Simulation summary

PdZrGe<sub>2</sub> (P4/nmm) by GGA-PBEsol => calculated VBM–CBM gap 0.00 eV
ordered SrRu<sub>2</sub>GeAs<sub>0.5</sub>P<sub>0.5</sub> (Amm2), -1% equibiaxial strain in (100) by r²SCAN => lowest zone-center optical phonon frequency (negative if imaginary) 110.8 cm⁻¹
InCaSiH (P3m1) by HSE06 => density ρ 3.829 g/cm^3, nearest-neighbor distance averaged over all atoms 2.236 Å, length of lattice vector a 4.298 Å, c-axis lattice parameter 4.987 Å, ⟨d⟩ from the Si site to its 3 NNs 2.588 Å
MgGa2HfO6 (R3) by GGA-PBEsol => Voigt–Reuss–Hill shear modulus 76.66 GPa, isotropic Young's modulus in the Voigt–Reuss–Hill (VRH) scheme 201.4 GPa, elastic constant C<sub>11</sub> 317.6 GPa, elastic constant C<sub>12</sub> 157.4 GPa, elastic constant C<sub>13</sub> 107.3 GPa
baddeleyite-type TaNO by HSE06 => calculated smallest direct gap 3.380 eV [expt.: smallest direct gap = 2.67 eV (powder, optical)]
Au6LiAg (Cmmm), -1.5% uniaxial strain along [010] by MACE-MPA-0 (machine-learned potential) => strain energy per atom 0.532 meV per atom, uniaxial normal stress (compression negative) -0.627 GPa
Pb3SSe2 (C2/c) by GGA-PBEsol => lowest zone-center optical phonon frequency (negative if imaginary) 34.92 cm⁻¹, Tr(κ<sub>L</sub>)/3 at 300 K 1.294 W m⁻¹ K⁻¹, directionally averaged lattice thermal conductivity at 300 K without isotope scattering 1.296 W m⁻¹ K⁻¹
AgPdZr<sub>4</sub> (Cmmm) by HSE06 => N(E) within ~0.2 eV of E<sub>F</sub> 0.337 states/eV per atom